We ran PBEsol on RuTeTi in F-43m, #216 (fixed TiFeTe cell) and found that its calculated band-gap energy is 0.76 eV.

When unstrained O2Zr (tetragonal, P42/nmc) is measured, the band gap is 5.8 eV. We ran HSE06 on t-O2Zr (+3.6% [110] uniaxial strain, lateral dimensions fixed) and found that its calculated band-gap energy is 5.33 eV.

We ran PBEsol on NbO8TiW2 in P2/m, #10 and found that its calculated band-gap energy is 0.00 eV.

When GeN2Zn (Pna21) is measured, the band gap is 3.4 eV (photoluminescence). When GeN2Zn in R3m, #160 is calculated with PBEsol0, the calculated band-gap energy is 1.11 eV.

In the lab, unstrained Sr3V2O8 (R-3m) shows a band gap of 3.45 eV (powder, 295 K, UV-visible diffuse reflectance). We ran LDA on Sr3V2O8 in R-3m (+2.4% uniaxial strain along [0001], other dimensions held) and found that its calculated band-gap energy is 3.55 eV.

When LiNbO6SrZr in F-43m, #216 is calculated with PBE0@PBE, the calculated band-gap energy is 5.01 eV.

We ran PBEsol on LiFeAsO4 in Pnma (on the lattice of LiFePO4) and found that its calculated band-gap energy is 0.00 eV.

We ran PBEsol on AuGeLi2 in F-43m, #216 ([001] axis strained uniaxially by -0.8%) and found that its calculated band-gap energy is 0.00 eV.